GGA-PBEsol gives LuHfN$_2$ (#166) a mean atomic volume of 12.0 A^3/atom.

GGA-PBEsol gives HfNb$_3$Mo$_2$Ge$_4$ (#38) a mean atomic volume of 16.2 A^3/atom.

GGA-PBEsol gives BaAlCuS3 (Cmcm) a mean atomic volume of 19.4 A^3/atom.

r²SCAN predicts that La$_2$AgAs$_2$O (#12) (under uniaxial strain of -0.8% in the [001] direction) has a mean atomic volume of 22.4 A^3/atom.

HSE predicts that CdIn7 (Fm-3m) has a mean atomic volume of 26.2 A^3/atom.

GGA-PBEsol gives UPt$_2$In (#139) (+3% equibiaxial strain in (001)) a mean atomic volume of 19.6 A^3/atom.

SOGGA gives Sr$_2$MnNbO$_6$ (#87) (remark: doubtful: it relaxed to a cell whose proportions differ from the given one's by over 8%) a mean atomic volume of 11.6 A^3/atom.

GGA-PBEsol predicts that LuBiO4 (I41/amd) has a mean atomic volume of 14.9 A^3/atom.

r2SCAN+rVV10 gives Ru$_{11}$Si$_5$ (#221) a mean atomic volume of 13.0 A^3/atom.

r²SCAN gives Al$_5$N$_2$Sb$_3$ (#8) a mean atomic volume of 20.0 A^3/atom.

GGA-PBEsol predicts that KIrS$_2$ (#164) has a mean atomic volume of 20.0 A^3/atom.

GGA-PBEsol gives Pu$_3$Sn (#99) (+1% equibiaxial strain in (100)) a mean atomic volume of 23.7 A^3/atom.

HSE03 gives Sc4Ag2ZnAl (R-3m) a mean atomic volume of 19.9 A^3/atom.

GGA-PBEsol gives SrIrFe (#74) a mean atomic volume of 17.9 A^3/atom.

GGA-PBEsol predicts that Mn$_2$GeSe$_4$ (#121) (under uniaxial strain of -2.4% in the [001] direction) has a mean atomic volume of 24.0 A^3/atom. As measured, unstrained Mn2GeSe4 (Pnma) has a volume of 23.35 Å³/atom (diffraction).

r²SCAN gives LaCoGeN (#129) a mean atomic volume of 15.8 A^3/atom.

GAM predicts that CsAg2TlSe2 (P-3m1) has a mean atomic volume of 33.4 A^3/atom.

HSE06+D3 predicts that CIN (#129) has a mean atomic volume of 29.8 A^3/atom.

r²SCAN gives Cr$_4$N (#221) a mean atomic volume of 10.6 A^3/atom.

rev-vdW-DF2 predicts that Sn$_3$S$_3$Se$_2$Te (#156) has a mean atomic volume of 25.5 A^3/atom.

r²SCAN gives Ru$_7$Pt (#187) a mean atomic volume of 13.8 A^3/atom.

r²SCAN predicts that La$_2$Y$_4$Au$_4$ZnAgIn$_6$ (#44) has a mean atomic volume of 23.7 A^3/atom.

SevenNet-0 (machine-learned potential) predicts that Pb$_2$TiSnO$_6$ (#225) has a mean atomic volume of 13.3 A^3/atom.

GGA-PBEsol gives Ca$_3$MgFe$_2$O$_9$ (#164) a mean atomic volume of 10.6 A^3/atom.